First-principles data

According to PBE, S substituting for B in Li3Zr2Ir3B (space group R3m) (1 in 4) has an electronic DOS in a window of about ±0.4 eV centered on the Fermi energy of 0.491 states/eV per atom.
At the r2SCAN level, the neutral point defect Ba(i) in As9 Ba7 Ga4 (space group Pmmn, No. 59) (supercell of 40 atoms) shows an electronic DOS in a window of about ±0.4 eV centered on the Fermi energy of 0.130 states/eV per atom.
According to PBEsol, the neutral point defect V(O) in β-MnO2 (supercell of 24 atoms) has an average outward breathing displacement of the defect's nearest neighbours of 0.088 angstrom and a maximum atomic displacement in the host lattice of 0.146 angstrom.
At the LDA level, a (010)-oriented surface of Al1 As2 B3 P2 (space group Cm, No. 8) (5.1 Å thick) shows a calculated bandgap energy of 0.00 eV.
When bulk As4S3Se3 (amorphous) is measured, the optical gap is 2.0 eV. At the PBE0@PBE level, a sheet of As4S3Se3 (space group Cm) (2 layers) shows a calculated bandgap energy of 2.06 eV.
According to SevenNet-l3i5 (machine-learned potential), O4 Ta1 Ti1 (space group P21/c, No. 14) has a polycrystalline shear modulus in the Voigt-Reuss-Hill approximation of 85.90 GPa, a VRH Young's modulus of 224.0 GPa and a highest Γ-point phonon frequency of the simulation cell of 705.1 cm-1.
According to GFN1-xTB (tight binding), S2 Se1 Ti3 (space group Cm, No. 8) has an electronic DOS in a window of about ±0.4 eV centered on the Fermi energy of 2.388 states/eV per atom.
According to LDA, the neutral point defect V(O) (site 1 of 3) in O5 Ta2 (space group Cmmm, No. 65) (28-atom supercell, Ta-rich conditions) (remark: doubtful: it includes the strain energy of another functional's geometry) has an energy of formation of 2.01 eV.
At the r2SCAN level, the neutral point defect V(Hf) in C1 Hf1 N2 Zr2 (space group P3m1, No. 156) (supercell size: 24 atoms, reference: pure elements) (remark: doubtful) shows an energy of formation of 5.10 eV.
According to r2SCAN+rVV10, the neutral point defect V(Ni) in Na2 Ni1 O2 (space group Immm, No. 71) (supercell of 35 atoms) has a total magnetic moment per cell of 2 μ_B and a maximum local spin moment of 0.469 μ_B.
According to LDA, the point defect O(N) in zincblende GaN (space group F-43m, No. 216) (1 of 16 replaced) (remark: doubtful) has an energy of substitution of -1.00 eV.
According to LAK, Laves phase KBi2 (remark: doubtful: the k-mesh, or the interpolation on it, may be too coarse) has an electronic DOS in a window of about ±0.4 eV centered on the Fermi energy of 0.302 states/eV per atom.
According to r2SCAN, the neutral point defect O(i) in B1 Be2 F2 K1 O3 (space group R32, No. 155) (supercell of 36 atoms) has a maximum atomic displacement in the host lattice of 0.451 angstrom.
At the PBEsol0 level, Li4SSe (space group R-3m) shows a calculated largest Eg near the Fermi energy of 4.476 eV and a calculated HOMO-LUMO gap of 4.476 eV.
At the LDA level, the neutral point defect H(i) in ordered Hf0.5Ti0.5Te2 (space group P-3m1, No. 164) (supercell size: 24 atoms, reference: pure elements) (remark: doubtful: it includes the strain energy of another functional's geometry) shows an energy of formation of 0.27 eV.
According to PBEsol, the neutral point defect Hf(Zr) in ordered Hf0.5Zr0.5 (space group R-3m, No. 166) (32-atom supercell, Zr-rich conditions) has an energy of formation of -0.09 eV.
According to r2SCAN0, a (100)-oriented surface of Co1 P2 (space group P21/c, No. 14) (10.1 Å thick) (remark: doubtful: the step to a band edge, which was taken from another method's bands, may not hold here) has an EA of 4.78 eV.
As measured, undoped ZnAs (Pbca) has a band gap of 0.9 eV (diffuse reflectance). According to PBE, the point defect Ga(Zn) in orthorhombic ZnAs (with 6.25% gallium) has a calculated largest Eg near the Fermi energy of 0.211 eV and a calculated HOMO-LUMO gap of 0.000 eV.
At the PW91 level, the point defect Ga(Si) (next to 3 Ge, 2 Si and 5 W) in Ge1 Si5 W3 (space group Fmm2, No. 42) (1 of 15 replaced) shows an electronic DOS in a window of about ±0.4 eV centered on the Fermi energy of 0.189 states/eV per atom.
According to PBE, Cs2PdHgI6 (space group I4/mmm) has an average volume per atom of 44.9 Å³/atom.
According to LDA, Cd4 Sb1 Se5 Te2 Zn4 (space group Pmm2, No. 25) (dopants on mutually distant sites) (remark: doubtful) has a total magnetic moment per cell of 0.001 μ_B.
According to LDA, a (11-20)-oriented surface of Al2 Mg1 N2 (space group R-3m, No. 166) (7.6 Å thick) (remark: doubtful: it includes the strain energy of another functional's geometry) has a surface energy of 2.26 J/m^2.
At the r2SCAN+SOC level, a (11-20)-oriented surface of Ba1 Si2 (space group P6/mmm, No. 191) (4.1 Å thick) shows a vacuum work function of 3.31 eV.
At the MACE-MPA-0 (machine-learned potential) level, As1 Sb6 Si1 Zr10 (space group P-31m, No. 162) shows an average volume per atom of 21.2 Å³/atom.